First-principles data

crystal, space group, system, functional, remark, result, experiment
tetragonal Zr4Mn(100), "I4/m, no. 87", 11.7 Å thick, HSE06, -, electron work function 3.49 eV, -
Sr2Mn2O5, Pbam, -, r²SCAN, not the ground state, lattice parameter a 5.523 angstrom; b-axis length 10.84 angstrom; unit-cell parameter c 3.800 angstrom, "a = 5.523, b = 10.761, c = 3.811 Å (diffraction, on the paper's own axes)"
tetragonal FeCo4(110), "I4/m, no. 87", 13.2 Å thick, r²SCAN, -, electron work function 4.19 eV, -
orthorhombic strontium orthogermanate, "Fddd, no. 70", "Ga atom occupying a Ge lattice site, 1/4 substitution", vdW-DF2, -, net spin magnetisation per cell 1 μ_B; largest local magnetic moment (spin contribution) 0.145 μ_B, -